Computed values

1. Al<sub>3</sub>Ga<sub>4</sub>N<sub>4</sub>As<sub>3</sub> [Imm2]: MACE-MPA-0 (machine-learned potential) (remark: doubtful: it relaxed to a cell whose proportions differ from the given one's by over 8%) lowest zone-center optical phonon frequency (negative if imaginary) 43.33 cm^-1
2. Sn<sub>3</sub>C<sub>2</sub> [I-4m2]: r²SCAN (remark: doubtful: it includes the strain energy of another functional's geometry) formation enthalpy 1.0 eV/atom
3. Ta<sub>2</sub>HfGe<sub>3</sub>C<sub>6</sub> [P3m1]: GGA-PBEsol volume 13 Å³ per atom
4. Ti3Au [P4/mmm]: PET-OMAD-S (machine-learned potential) volume 16 Å³ per atom; vs expt.: Ti3Au (Pm-3m): volume = 17.83 Å³/atom (diffraction)
5. Mg3Ni2PdGa3 [P-6], +1% uniaxial strain along [11-20]: PET-OMat-S (machine-learned potential) volume 16 Å³ per atom
6. In<sub>2</sub>AlSe<sub>4</sub> [I-4], ε<sub>biax</sub> = -1.5% in the (001) plane: GGA-PBEsol volume 28 Å³ per atom
7. Cd<sub>3</sub>ZnSe<sub>3</sub>Te [Pmm2]: GGA-PBEsol a-axis length 4.281 Å, cell parameter along the b axis 4.310 Å, cell parameter along the c axis 12.20 Å, crystal density 5.662 g/cc, average distance from each atom to its closest neighbor 2.600 Å
8. GdAgO2 [R-3m]: GGA-PBEsol net spin moment 1.8 μ_B/atom
9. Sn2Ge9Si5 [R3m]: GGA-PBEsol formation enthalpy 0.1 eV/atom
10. Ba<sub>3</sub>SrPd<sub>2</sub>O<sub>6</sub> [C2]: r²SCAN crystal density 6.602 g/cc, average distance from each atom to its closest neighbor 2.234 Å, a-axis length 5.557 Å, cell parameter along the b axis 13.20 Å, cell parameter along the c axis 5.557 Å, β (conventional cell) 94.03 degrees
11. BaMg<sub>2</sub>AgSi [I4mm], ε<sub>biax</sub> = +1% in the (001) plane: r²SCAN a-axis length 4.622 Å, cell parameter along the c axis 11.89 Å, crystal density 4.209 g/cc, average distance from each atom to its closest neighbor 2.873 Å, minimum first-shell distance around Mg 2.776 Å, longest Mg bond length in the first coordination shell 2.903 Å
12. LaWO<sub>4</sub> [C2/c]: r²SCAN density of states within about 0.4 eV of the Fermi energy 0.414 states/eV per atom
13. Ba2LaNbO6 [C2/m], +3% shear strain between [010] and [100]: GGA-PBEsol conduction-band effective mass 0.78 mₑ
14. Li<sub>2</sub>MgSiS<sub>4</sub> [I-4], ε<sub>biax</sub> = -2% in the (001) plane: GLLB-SC calculated band gap 6.1 eV
15. VNi5Cu2 [I4/mmm]: MACE-MPA-0 (machine-learned potential) bulk modulus 182 GPa
16. CaRhO<sub>6</sub>Br [P312], in the SrRhO<sub>6</sub>Br lattice: r²SCAN average distance from each atom to its closest neighbor 1.970 Å, average of the 6 shortest interatomic distances from the Ca site 2.474 Å